{"formula": "copper zinc phosphide CuZn4P3", "sg": "Cm", "xc": "r²SCAN", "average volume per atom [Å³ per atom]": 16.9}
{"formula": "CsGa3Ge3Te2", "sg": "Amm2", "xc": "r²SCAN", "average volume per atom [Å³ per atom]": 29.1}
{"formula": "lead bismuth sulfide PbBi2S4", "sg": "R-3m", "experiment": "PbBi2S4 (Pnma): volume 24.86 Å³/atom (diffraction)", "xc": "PBEsol", "average volume per atom [Å³ per atom]": 25.7}
{"formula": "CsPHF5", "sg": "P1", "xc": "r²SCAN", "average volume per atom [Å³ per atom]": 15.8}
{"formula": "NiSiP", "sg": "P21/c", "xc": "r²SCAN", "average volume per atom [Å³ per atom]": 13.4}
{"formula": "Mo3Se2S4", "sg": "P-62m", "xc": "r2SCAN+rVV10", "average volume per atom [Å³ per atom]": 20.8}
{"formula": "copper scandium chloride CuScCl4", "sg": "Cmcm", "xc": "r2SCAN+D4", "average volume per atom [Å³ per atom]": 22.3}
{"formula": "barium mercury oxide BaHgO2", "sg": "P21212", "experiment": "BaHgO2 (P6322): volume 20.59 Å³/atom (diffraction)", "xc": "r2SCAN+rVV10", "average volume per atom [Å³ per atom]": 19.5}
{"formula": "Cs2LuBrF4", "sg": "P4/mmm", "xc": "r2SCAN+rVV10", "average volume per atom [Å³ per atom]": 24.8}
{"formula": "tin chloride SnCl3", "sg": "C2", "xc": "r²SCAN", "average volume per atom [Å³ per atom]": 31.3}
{"formula": "Cd3(SeO3)2(SeO4)", "sg": "P21", "experiment": "volume 14.24 Å³/atom (293 K, diffraction)", "xc": "r²SCAN", "average volume per atom [Å³ per atom]": 14.4}
{"formula": "BiMgO2Br", "sg": "Cmcm", "xc": "HSE06", "average volume per atom [Å³ per atom]": 18.6}
{"formula": "intermetallic Mg2PtAl", "sg": "P63/mmc", "xc": "r²SCAN", "average volume per atom [Å³ per atom]": 17.7}
{"formula": "Zn3PIBr2", "sg": "Pm", "xc": "r2SCAN+rVV10", "average volume per atom [Å³ per atom]": 26.8}
{"formula": "FeSeS", "sg": "P213", "xc": "r²SCAN", "average volume per atom [Å³ per atom]": 14.6}
{"formula": "LuZr2N", "sg": "R3m", "xc": "r2SCAN+rVV10", "average volume per atom [Å³ per atom]": 18.7}
{"formula": "lithium calcium tin sulfide Li2CaSnS4", "sg": "I-42m", "xc": "r²SCAN", "average volume per atom [Å³ per atom]": 21.5}
{"formula": "ZrNbRh6", "sg": "P63/mmc", "xc": "r²SCAN", "average volume per atom [Å³ per atom]": 14.8}
{"formula": "Zr2NCl2", "sg": "R-3m", "xc": "r2SCAN+rVV10", "average volume per atom [Å³ per atom]": 17.9}
{"formula": "sodium niobium oxide NaNbO3", "sg": "Fd-3m", "experiment": "NaNbO3 (Pbcm): volume 11.88 Å³/atom (diffraction)", "xc": "r²SCAN", "average volume per atom [Å³ per atom]": 14.1}
{"formula": "NaC8", "sg": "P6/mmm", "xc": "r²SCAN", "average volume per atom [Å³ per atom]": 10.7}
{"formula": "manganese bromide MnBr2", "sg": "I-42d", "xc": "r2SCAN+U+rVV10", "average volume per atom [Å³ per atom]": 30.8}
{"formula": "intermetallic Li3RhAl4", "sg": "R3m", "xc": "r²SCAN", "average volume per atom [Å³ per atom]": 14.5}
{"formula": "strontium zinc aluminum germanide Sr2ZnAlGe2", "sg": "P-6m2", "xc": "r²SCAN", "average volume per atom [Å³ per atom]": 25.1}